Calculated properties

1. orthorhombic Ni$_5$Mo (Cmmm): GGA-PBEsol enthalpy of formation -0.06 eV/atom
2. monoclinic Cu$_4$Ag$_2$Ni (Cm): MS-PBEl (remark: doubtful: it includes the strain energy of another functional's geometry) enthalpy of formation 0.13 eV/atom
3. monoclinic Ba$_5$As$_2$ (C2/c): HSE06 (remark: doubtful: it includes the strain energy of another functional's geometry) enthalpy of formation -0.83 eV/atom
4. rhombohedral InScS$_2$ (R$\bar{3}$m): HSE06 enthalpy of formation -1.44 eV/atom
5. monoclinic Zr$_4$AsSe$_5$ (C2/m): r2SCAN+D3(BJ)-ATM (remark: doubtful: it includes the strain energy of another functional's geometry) enthalpy of formation -1.52 eV/atom
6. Au8ZnAl2 (P-1): SOGGA (remark: doubtful: it includes the strain energy of another functional's geometry) enthalpy of formation -0.22 eV/atom
7. PtBrCl2 (C2/c): mBEEF (remark: doubtful: it includes the strain energy of another functional's geometry) enthalpy of formation -0.46 eV/atom
8. monoclinic CuSbS$_2$ (C2/c): MS-B86bl (remark: doubtful: it includes the strain energy of another functional's geometry) enthalpy of formation 0.00 eV/atom; vs expt.: CuSbS2 (Pnma): formation enthalpy -126.9 kJ/mol (powder, 298 K, EMF with a Cu+ solid electrolyte)
9. M-YTaO4 (C2/c): r²SCAN enthalpy of formation -3.60 eV/atom; vs expt.: formation enthalpy -2067 kJ/mol (powder, 298 K, oxide melt solution calorimetry)
10. monoclinic Sn$_2$Mg$_2$GeO$_8$ (C2/m): LDA (remark: doubtful: it includes the strain energy of another functional's geometry) enthalpy of formation -2.20 eV/atom
11. Cu3Pd3In2SnSb (Pm): GGA-PBEsol enthalpy of formation -0.23 eV/atom
12. Pd8Au2Te (C2/m): r2SCAN+SOC (remark: doubtful: it includes the strain energy of another functional's geometry) enthalpy of formation -0.15 eV/atom
13. LaRhPdGa2 (P4/nmm): OFR2 (remark: doubtful: it includes the strain energy of another functional's geometry) enthalpy of formation -0.86 eV/atom
14. orthorhombic AlTi$_2$O$_5$ (Cmcm): r²SCAN enthalpy of formation -3.25 eV/atom
15. rhombohedral Al$_5$PSb$_4$ (R3m): PET-OMAD-S+D3(BJ) (machine-learned potential) enthalpy of formation -0.08 eV/atom
16. monoclinic Al$_2$Sc$_3$YN$_6$ (Cm): r2SCAN+D3(BJ) (remark: doubtful: it includes the strain energy of another functional's geometry) enthalpy of formation -1.82 eV/atom
17. TeSeO4 (Ima2): MACE-MPA-0 (machine-learned potential) enthalpy of formation -1.07 eV/atom
18. tetragonal Mg$_4$HgSn$_3$S$_6$Te$_2$ (I4mm): r²SCAN enthalpy of formation -0.82 eV/atom
19. CaRuCoSi2 (I-4m2): WC (remark: doubtful: it includes the strain energy of another functional's geometry) enthalpy of formation -0.69 eV/atom
20. orthorhombic CuAgCs$_2$Br$_3$Cl$_3$ (Fmm2): SevenNet-l3i5 (machine-learned potential) enthalpy of formation -1.10 eV/atom
21. orthorhombic Pd$_2$Pt$_2$La$_4$AsP$_3$ (Imm2): GGA-PBEsol enthalpy of formation -1.35 eV/atom
22. orthorhombic AlInS$_3$ (Cmc2$_1$): TM (remark: doubtful: it includes the strain energy of another functional's geometry) enthalpy of formation -0.90 eV/atom
23. Ta5CN4 (P-6m2): r2SCAN+SOC enthalpy of formation -1.14 eV/atom
24. orthorhombic AlGaBAs$_3$ (Imm2): HSE06 (remark: doubtful: it includes the strain energy of another functional's geometry) enthalpy of formation -0.21 eV/atom